Calculated properties

Calculations on the (100) facet of La$_{4}$Ag$_{3}$Sn (I4/mmm) (thickness t = 13.5 Å) with HSE yield a theoretical bandgap of 0.00 eV.
Calculations on a film with its surfaces parallel to the (110) planes of HfTiCu (≈11 Å thick, Cu → Pd substitution at the outermost Cu sites) with HSE yield a theoretical bandgap of 0.00 eV.
Calculations on the (010) facet of Y$_{4}$ZnGa$_{3}$ (Imm2) (thickness t = 6.4 Å) with HSE yield a theoretical bandgap of 0.00 eV.
Calculations on YFe$_{2}$BSi (I4mm) with HISS yield a theoretical bandgap of 0.00 eV.
Calculations on the (110) surface of Pt3AuZn4 (P4/mmm) (8.1 Å film) with HSE yield a theoretical bandgap of 0.00 eV.
Calculations on SrLaGe$_{4}$ (I-4m2) with PBEsol+D3(BJ) yield a theoretical bandgap of 0.00 eV.
With HSE, we obtain for the (11-20) facet of hexagonal close-packed Sn (thickness t = 6.7 Å) a theoretical bandgap of 0.00 eV. In the lab, bulk Sn (Fd-3m) shows a band gap of 0 eV (at an unstated temperature).
With HSE, we obtain for a film with its surfaces parallel to the (100) planes of Pt$_{5}$Ag$_{6}$ (thickness ≈ 9 Å, indexed as {211} in the underlying cubic cell) a theoretical bandgap of 0.00 eV.